With r2SCAN+rVV10, we obtain for CsDy$_{3}$Se$_{5}$ [Pnma, no. 62] (remark: 4f moments left out) a magnetic moment per atom of 0.00 Bohr magnetons per atom.
With r2SCAN+D4, we obtain for AsP [P63mc] (orbitals: As P) a theoretical difference between the minimum direct gap and the fundamental band gap of the freestanding monolayer of 0.25 eV, an ionisation energy of a free-standing layer of 6.11 eV, a vacuum potential step across an isolated monolayer of 0.48 eV, a theoretical ΔE$_{g}$ (free-standing 1L − bulk) of 2.18 eV and a total magnetic moment per area of an isolated single layer of 0 μB per nm².
Calculations on TiOS [I4/m, no. 87] (temperature: 300) with r2SCAN+rVV10 yield a c-axis lattice thermal conductivity at room temperature from the Boltzmann transport equation with r2SCAN of 5.07 W m⁻¹ K⁻¹.
With HSE06+D3, we obtain for As$_{2}$S$_{3}$ [Pnma, no. 62] a theoretical band-gap energy of 1.77 eV. As measured, As2S3 (monoclinic alpha (orpiment), P21/c) has a band gap of 2.7 eV (optical absorption).
Calculations on Ti$_{6}$MnFe$_{14}$Si$_{7}$ [R-3, no. 148] with r²SCAN yield a mean atomic volume of 11.2 Å^3/atom.
Calculations on Lu$_{2}$ZnS$_{4}$ [P6$_{3}$mc, no. 186] (gap: HSE06, wavelength: 400, thickness: 500) with r2SCAN with independent particles and HSE06's gap yield a polarization-dependent absorption edge shift of 0.06 eV, a linear absorption coefficient at a wavelength of 400 nm of 0.57 per μm, a maximum theoretical power conversion efficiency (PCE) of a solar absorber layer 500 nm thick of 9.1 % and an electronic contribution to the relative permittivity at the independent-particle level of 5.72.
With r2SCAN+rVV10, we obtain for ZnInSbTe [Cc, no. 9] a compression modulus of 47 GPa.
Calculations on MoFeGe [F-43m, no. 216] with r2SCAN+rVV10 yield a magnetic moment per atom of 0.00 Bohr magnetons per atom.
With DFT-LDA, we obtain for the (100) Ir$_{3}$Ge$_{2}$Te surface [P2$_{1}$/c, no. 14] an E$_{vac}$ − E$_{F}$ of 4.86 eV.
With r²SCAN, we obtain for BaN$_{4}$ [Pnma, no. 62] a compression modulus of 28 GPa.
Calculations on CaSnN2 [R-3m] with HSEsol yield a ΔE$_{f}$ of -0.55 eV/atom.
Calculations on ScV(BO3)2 [R-3] with r²SCAN yield an α$_{V}$/3 at room temperature (r2SCAN, full QHA) of 5.2 ppm/K and a proportion of the positive part of the thermal expansion coefficient α at room temperature cancelled by phonons with Grüneisen parameter γ < 0, from the r2SCAN functional of 1 %.
With r2SCAN+rVV10, we obtain for the (211) In$_{5}$SnO$_{8}$ surface [F-43m, no. 216] (remark: perhaps lowered by a distortion) an E$_{surf}$ of 0.72 J/m^2.
Calculations on CsMoOBr$_{2}$F$_{3}$ [C2/m, no. 12] with HSE yield a theoretical direct band gap of 2.32 eV.
With DD-r2SCANH with spin-orbit coupling, we obtain for BeGeN$_{2}$ [Pna2$_{1}$, no. 33] a theoretical band-gap energy of 5.73 eV. Measurements on BeGeN2 (Pmc21) find a band gap of 4.9 eV (powder, diffuse reflectance).
Calculations on Cd2Te3O8 [C2] with r²SCAN yield a crystallographic density D$_{x}$ of 5.07 g/cm³, an energy above the convex hull of competing phases of 55 meV atom⁻¹ and a cohesive energy of 3.59 eV/atom.
Calculations on MnGe$_{3}$O$_{8}$ [Cmmm, no. 65] with r²SCAN yield a ΔE$_{f}$ of -1.86 eV/atom.
Calculations on SnICl [Pmn2$_{1}$, no. 31] (carriers: electrons) with HSE yield a min[E$_{CB2}$(k) − E$_{CB1}$(k)] for k near the CBM (HSE06, up to 5 eV) of 0.00 eV and a limited electron density-of-states effective mass (HSE06) of 1.23 m_0.
Calculations on SrPb$_{3}$Cu$_{8}$O$_{8}$ [P-1, no. 2] (temperature: 300) with r2SCAN+U yield a lattice thermal conductivity along the c axis at room temperature (BTE, r2SCAN+U) of 1.48 W m⁻¹ K⁻¹.
With r²SCAN, we obtain for BaLaScZrO$_{6}$ [P2$_{1}$, no. 4] a shear modulus of elasticity of 85 GPa and an E-modulus of 216 GPa.
Calculations on Mg3Rh3In [R-3m] with r²SCAN yield an rms electron velocity at the Fermi level of 6.32 10⁵ m/s.
With r²SCAN, we obtain for spinel AgIn$_{5}$S$_{8}$ a shear modulus of elasticity of 22 GPa and an E-modulus of 61 GPa.
With GGA-PBEsol, we obtain for Al$_{2}$CrN$_{3}$ [Cmc2$_{1}$, no. 36] (remark: the magnetic order is undecided) a magnetic moment per atom of 0.50 Bohr magnetons per atom.
Calculations on Tc [Pm-3n, no. 223] with r²SCAN yield a ΔE$_{f}$ of 0.09 eV/atom.